First-principles data

Crystal & Space group & Functional & Result & measured \\
\hline
CuFeRh2 & Fm-3m & DFT-r2SCAN & largest atomic moment 3.36 μB; magnetisation 0.00 T; size of the spin polarisation at Fermi level 0.0 %; lead of parallel spins over the best other order -6 meV per magnetic atom & - \\
S4SnYb2 & Cmmm & DFT-r2SCAN & theoretical band gap 0.00 eV & - \\
AlRhRuSc & F-43m & DFT-PBE & density 7.61 g/cm³; energy above competing phases 24 meV/atom; cohesive energy 5.83 eV/atom; states at Fermi level 0.64 per eV per atom & - \\
CrCsI4K & P-4n2 & DFT-r2SCAN & volume 49.4 Å³ per atom & - \\
Pt3ScY2 & Pnma & DFT-r2SCAN & net magnetic moment 0.00 μB per atom & - \\
thortveitite (O7Sc2Si2) & - & r2SCAN0 & formation energy -3.54 eV per atom & - \\
W2MoO2Br11 & P1 & r2SCAN+rVV10 & volume 28.8 Å³ per atom & - \\
Ba2HfNbO6 & Fm-3m & DFT-r2SCAN & volume 14.2 Å³ per atom & - \\
CsO3TiTl & Cmcm & DD-r2SCANH with spin-orbit coupling & theoretical band gap 4.97 eV & - \\
NiO6PtSr3 & R-3c & r2SCAN+U & volume 13.5 Å³ per atom & - \\
HgTaI2Br5 & P1 & r2SCAN+D4 & volume 36.9 Å³ per atom & - \\
PNH2F2 & P21/m & r2SCAN+D4 & density 1.90 g/cm³; energy above competing phases 149 meV/atom & - \\
AgAsHgTe3 & Cc & r2SCAN+rVV10 & bulk modulus 28 GPa & - \\
AuCs2FO & Cmcm & DFT-HSE06 & theoretical least direct gap 2.55 eV; density 4.71 g/cm³; energy above competing phases 54 meV/atom & - \\
Al2Rb2SSe3 & C2/c & HSEsol & theoretical least direct gap 3.86 eV; density 3.61 g/cm³ & - \\
post-aragonite BaCO3 & - & r2SCAN+rVV10 & net magnetic moment 0.00 μB per atom & - \\
O3-CrNaO2 & R-3m & r2SCAN+rVV10 & largest atomic moment 2.41 μB; magnetisation 0.00 T; lead of parallel spins over the best other order -35 meV per magnetic atom & - \\
CoGeTe & Pbca & r2SCAN+rVV10 & theoretical least direct gap 0.33 eV & band gap 0.6 eV (orthorhombic, approximate) \\
BiKZn & P63/mmc & DFT-PBE & formation energy -0.30 eV per atom & - \\
LiMnPO4·6H2O & R3c & r2SCAN+U+rVV10 & theoretical band gap 4.12 eV & - \\
Al6C7Ce2Mg2 & R-3m & DFT-r2SCAN & theoretical band gap 0.00 eV & - \\
Na2SnTe2 & P-3m1 & HSEsol & volume 31.1 Å³ per atom & - \\
antifluorite PRh2 & - & DFT-PBE & volume 14.2 Å³ per atom & volume 13.90 Å³/atom (diffraction) \\
Mg2N5S2Sm3 & P4/nmm & r2SCAN+rVV10, harmonic & lowest optical phonon at Γ (negative if imaginary) by r2SCAN 18 cm⁻¹; highest phonon at Γ without the LO shift by r2SCAN 2390 cm⁻¹; lowest phonon among the waves that double the cell (negative if imaginary) by r2SCAN 5 cm⁻¹; most imaginary phonon (negative, or 0 if there is none) by r2SCAN 0 cm⁻¹; top of the phonon spectrum by r2SCAN 2391 cm⁻¹; mean phonon frequency by r2SCAN 290 cm⁻¹ & - \\